Computed values

Calculations on SnPtS$_4$ (space group P2/m, monoclinic) (ε$_{biax}$ = -0.75% in the (001) plane) with GW (G₀W₀@PBE) yield a calculated E$_g$ (direct) of 1.790 eV.
Calculations on anti-Ruddlesden–Popper Ca$_4$As$_2$O with PBEsol yield a stiffness matrix element C33 of 117.2 GPa, a stiffness matrix element C44 of 38.69 GPa, an isotropic Poisson ratio (VRH) of 0.212, a v$_L$ (polycrystal) of 5.858 km s⁻¹, a polycrystalline transverse sound velocity of 3.542 km s⁻¹ and a Debye temperature Θ$_D$ from the average sound velocity of 415.5 K.
Calculations on BaNi$_2$P$_2$ (space group I4/mmm, tetragonal) with PBEsol+SOC yield an average DOS within approximately ±0.2 eV of the Fermi level of 0.738 states/eV per atom.
Calculations on TiO2-II (space group Pbcn) (+2% uniaxial strain along [010]) with PBEsol yield a unit-cell parameter a of 4.504 Å, a b of 5.608 Å, a lattice parameter c of 4.866 Å, a calculated density of 4.316 g/cm3, a mean distance to the closest neighbouring atom of 1.870 Å and a minimum first-shell distance around O of 1.870 Å. In experiments on TiO2 (Pbcn), a = 4.531, b = 5.501, c = 4.906 Å (powder, on the paper's own axes). In experiments on unstrained TiO2 (TiO2 II (α-PbO2 type), Pbcn), the density is 4.329 g/cm³.